DFT-PBEsol predicts that cubic Pb2Si [Fm-3m, No. 225] has a density of states within about 0.2 eV of the Fermi energy of 0.419 states/eV per atom and a mean Fermi velocity ⟨v_F⟩ of 7.940 10⁵ m/s.

DFT-PBEsol predicts that hexagonal TiW2N3 [P-6m2, No. 187] has an out-of-plane (c-axis) ρλ product of 16.57 10⁻¹⁶ Ω m².

DFT-PBEsol gives AgAuSn [R3m] a cell volume per atom of 19.6 Å³ per atom.

HSE06@PBE predicts that NaCl-type SrS has a calculated minimum direct energy gap of 3.994 eV. Measurements on it find a smallest direct gap of 4.83 eV (NaCl structure, 2 K, at X).

LCBOP (force field) gives C [Fd-3m] (at 16 GPa) a cell volume per atom of 5.5 Å³ per atom. As measured, C (Fd-3m) at ambient pressure has a volume of 5.67 Å³/atom (293 K, diffraction).

PBEsol+D3 predicts that CuAlSe2 [R-3m] has a cell volume per atom of 21.4 Å³ per atom. In experiments on CuAlSe2 (I-42d), the volume is 21.54 Å³/atom (diffraction).

DFT (r2SCAN) predicts that galena (PbS) [Fm-3m] (+2% biaxial strain in the (001) plane) has a D_calc of 7.199 g/cm3, an average nearest-neighbor distance ⟨d_NN⟩ of 2.972 Å, a shortest bond length from Pb to its first coordination sphere of 2.972 Å, a maximum distance from Pb to its first-shell neighbors of 3.047 Å and a strain perpendicular to the (001) plane of -0.505 %. Measurements on unstrained PbS (galena, Fm-3m) find a density of 7.57 g/cm³ (295.55 K, natural galena).

DFT-PBEsol gives HfNiGe [F-43m] (remark: doubtful) an average ε_∞ of 19.66, a mean κ_lat (T = 300 K) of 19.32 W/(m·K), a directionally averaged lattice thermal conductivity at 300 K without isotope scattering of 20.12 W/(m·K) and a mean long-wavelength refractive index of 4.434.

PBEsol on HSE06 bands with spin–orbit coupling predicts that zinc-blende InP [F-43m] (+1.2% uniaxial strain along [111]) has an electron mobility (directional average, 300 K) of 3858 cm²/Vs, an electron mobility parallel to the applied stress at 300 K of 3967 cm²/Vs, an average electron mobility perpendicular to the stress at 300 K of 3804 cm²/Vs, a hole mobility μ_h at 300 K (averaged over directions) of 196.5 cm²/Vs, a hole mobility parallel to the applied stress at 300 K of 93.46 cm²/Vs and a mean hole mobility transverse to the applied stress at 300 K of 248.1 cm²/Vs. Experiment gives unstrained InP (F-43m) an electron mobility of 5400 cm²/(V s) (300 K, handbook's upper value for pure samples). Experiment gives unstrained InP (cubic, F-43m) a hole mobility of 150 cm²/(V s) (300 K).

DFT-PBE gives CuAu-ordered In0.5Ga0.5Sb [P-4m2, No. 115] a cell volume per atom of 33.1 Å³ per atom.

DFT (r2SCAN) predicts that cubic Si4GeC3 [P-43m, No. 215] has an E_f of 0.16 eV per atom.

DFT-PBEsol gives trigonal Co2IrAl3 [P-3m1, No. 164] (remark: doubtful) a density of states within about 0.4 eV of the Fermi energy of 0.384 states/eV per atom.